[Boltzmann equation in r2SCAN] hexagonal Zn2Ba2Sb2O (P6_3/mmc): ratio of coherence conductivity κc to total lattice thermal conductivity κL at room temperature (BTE with the r2SCAN functional) = 4.59 %, κL,max/κL,min (r2SCAN, 300 K) = 1.37, minimum over directions of the r2SCAN lattice thermal conductivity (LTC) at room temperature = 2.32 W/(m K), mean fractional phonon linewidth ⟨Γ/ω⟩ at room temperature from r²SCAN = 1.7 %, BTE-calculated mean phonon thermal conductivity κph at room temperature using the r²SCAN functional = 2.90 W/(m K)
[r²SCAN] BaMnPF (P4/nmm), (101) surface: E_vac − E_VBM = 3.89 eV
[Boltzmann equation in r2SCAN] monoclinic MoNdO4 (P2_1/c), temperature: 300: average lattice thermal conductivity at room temperature (r2SCAN) = 2.55 W/(m K), minimum principal component of κph(300 K) from the BTE at the r²SCAN level = 2.42 W/(m K), ratio of maximum to minimum directional lattice thermal conductivity at room temperature from the Boltzmann transport equation with the r2SCAN functional = 1.12, mean relative phonon linewidth at room temperature (BTE, r2SCAN) = 2.66 %, ratio of coherence conductivity κc to total lattice thermal conductivity κL at room temperature (BTE with the r2SCAN functional) = 16.39 %
[strained cells' levels (r2SCAN, without spin-orbit coupling)] tetragonal LaTeCl (P4/nmm): hole deformation potential = 1.0 eV
[perturbation theory (r2SCAN)] orthorhombic Sn2SrO3 (Pnma): ε∞ (AMSET input) = 6.0
[r²SCAN] orthorhombic InCuTeS (I2_12_12_1), (101) facet: surface energy = 0.35 J m⁻²
[r²SCAN] monoclinic Rh3Sc2Ge5 (C2/c): dω/dP of the highest-frequency Γ-point mode = 4.15 cm⁻¹ per GPa, Grüneisen constant of the highest-wavenumber vibration at the Brillouin zone centre = 1.77, pressure-induced shift rate of the highest-frequency Raman peak = 4.36 cm⁻¹ per GPa, minimum Grüneisen parameter of zone-center modes above 50 cm⁻¹ = -0.24, bulk modulus B under hydrostatic conditions = 136 GPa, ω_max(Γ) without LO-TO splitting = 319 cm⁻¹
[r²SCAN] hexagonal HfTe (P-6m2): E_form = -0.77 eV/atom
[HSE] tetragonal Bi2Ba4O (I4mm): E_form = -1.60 eV/atom
[HSE] tetragonal BeCd3S4 (I-42m): a-axis lattice thermal conductivity at room temperature (BTE, HSE06) = 7.66 W/(m K), lattice thermal conductivity along the b axis at room temperature from the Boltzmann transport equation with HSE06 = 7.66 W/(m K), HSE06 lattice thermal conductivity κ_lat in the c direction at room temperature from the phonon Boltzmann equation = 6.99 W/(m K), phonon mean-free-path at a normalised accumulated thermal conductivity of 0.5 at room temperature (Peierls–Boltzmann equation, HSE06) = 171.0 nm, HSE06-BTE average κ_lat at room temperature with no isotope scattering = 7.68 W/(m K), relative contribution of four-phonon processes to the scattering of heat-carrying modes at room temperature, from the Boltzmann transport equation with HSE06 = 12.2 %
[phonons at Γ and the response to a field (r2SCAN)] tetragonal GaCuSiSe4 (I-4): AMSET input static dielectric constant ε0 = 9.7, effective polar-mode energy Epo = 30 meV
[r2SCAN+D4] trigonal iridium ditelluride (P-3m1): modulus of rigidity = 26 GPa, elastic modulus (E) = 69 GPa
[r2SCAN+rVV10] orthorhombic In4NiCa (Cmcm), (100) facet, non-spin-polarized: WF = 4.11 eV
[r2SCAN+D4, for the best-conducting or the mean polarisation] orthorhombic W5Ti (Cmmm) (remark: above a zero of ε1 at 2.21 eV that is too damped to count): lowest plasmon energy (best-conducting or mean polarization) = 15.80 eV
[r2SCAN+rVV10] InAl2As3 (Cc): volume = 24.3 Å3/atom
[HSE] orthorhombic Ag2SiTe2Se (Cmc2_1): computed direct band gap = 1.42 eV
[r²SCAN] monoclinic LaYO4 (P2_1/m), temperature: 300: c-axis lattice thermal conductivity at room temperature from the Boltzmann transport equation with r2SCAN = 5.26 W/(m K)
[r2SCANh] trigonal Nb4Sr5O15 (P-3c1): volume = 13.2 Å3/atom [experiment: volume = 13.30 Å³/atom (293 K, diffraction)]
[DD-RSH-CAM with spin-orbit coupling] rhombohedral Hf7Ba2O16 (R-3): computed energy gap = 6.85 eV
[r²SCAN] monoclinic Pd4Ni3 (C2/m), (112) facet: surface energy = 1.56 J m⁻²
[r²SCAN] orthorhombic ordered Sr0.75Ca0.25O (Cmmm): density = 4.66 g/cm3, E_compound − E_competing phases = 27 meV per atom, atomisation energy per atom = 5.36 eV/atom
[r2SCANh] triclinic BGGS (P1): optical permittivity ε_opt = 5.08, min ω_opt(Γ) = 54 cm⁻¹, top of the phonon spectrum at Γ with the LO–TO correction applied = 428 cm⁻¹
[r²SCAN] Mo3N2 (R-3m), (10-17) surface: WF = 4.17 eV
[r²SCAN] Y3Ni6Ga2 (Im-3m): r2SCAN superconducting coherence length in the clean limit = 695 nm, λL (clean limit, r2SCAN) = 109 nm, λ⟨ω²⟩ (r2SCAN) = 118 meV², Allen-Dynes logarithmic average frequency ωln calculated with the r2SCAN functional = 15.6 meV, Bc(0 K) = 3 mT